{"formula": "LaSb3S6", "sg": "P21/m", "xc": "r2SCAN+rVV10", "V/N [Å³/atom]": 25.6}
{"formula": "CdAsP", "sg": "I212121", "xc": "r2SCAN+rVV10", "V/N [Å³/atom]": 23.4}
{"formula": "Pr₂BiN", "sg": "#129", "xc": "r2SCAN meta-GGA", "V/N [Å³/atom]": 27.0}
{"formula": "LaAgIn₂", "sg": "#139", "xc": "r2SCAN meta-GGA", "V/N [Å³/atom]": 25.5}
{"formula": "Pt₂ZnGa", "sg": "#225", "xc": "r2SCAN+rVV10", "V/N [Å³/atom]": 14.3}
{"formula": "La₂Te", "sg": "#139", "xc": "DFT (PBEsol)", "V/N [Å³/atom]": 30.5}
{"formula": "Tl₂SnTe₃", "sg": "#62", "xc": "r2SCAN meta-GGA", "V/N [Å³/atom]": 35.4}
{"formula": "Cs₂Hf₂O₅", "sg": "#12", "xc": "r2SCAN0", "V/N [Å³/atom]": 20.1}
{"formula": "fcc indium", "expt.": "In (I4/mmm): volume = 26.02 Å³/atom (diffraction)", "xc": "r2SCAN+rVV10", "V/N [Å³/atom]": 25.6}
{"formula": "Cu₂AlBSe₄", "sg": "#82", "xc": "r2SCAN meta-GGA", "V/N [Å³/atom]": 19.2}
{"formula": "Y₃IrO₇", "sg": "#63", "xc": "r2SCAN meta-GGA", "V/N [Å³/atom]": 12.9}
{"formula": "CaGaGe", "sg": "#194", "expt.": "volume = 22.31 Å³/atom (diffraction)", "xc": "rev-vdW-DF2", "V/N [Å³/atom]": 22.1}
{"formula": "Sc₃Zr₂N₄", "sg": "#166", "xc": "r2SCAN meta-GGA", "V/N [Å³/atom]": 13.2}
{"formula": "Gd₂MoO₆", "sg": "#15", "xc": "r2SCAN+U", "V/N [Å³/atom]": 13.2}
{"formula": "Mg₃HgS₄", "sg": "#215", "xc": "HSE06 hybrid DFT", "V/N [Å³/atom]": 23.4}
{"formula": "CsZnBi", "sg": "#129", "xc": "r2SCAN+rVV10", "V/N [Å³/atom]": 34.6}